Simulation summary

According to PET-OMat-S (machine-learned potential), Pb2Cu2Cr2TeS5 in Pm has a cell volume per atom of 21 Å³/atom.
In experiments on unstrained KH2PO3S (Cm), the volume is 14.40 Å³/atom (293 K, diffraction). According to vdW-DF, KH2PO3S in Cm (+1% isotropic strain within the (001) plane) has a cell volume per atom of 15 Å³/atom.
According to PBEsol, Mg2SnSiN4 in I-42m (remark: without LO-TO splitting) has a highest optical phonon frequency at Γ of 775 cm⁻¹.
At the LDA level, Hf4SnSe6Te4 in P3m1 shows an average DOS within approximately ±0.4 eV of the Fermi level of 0.214 states/eV per atom.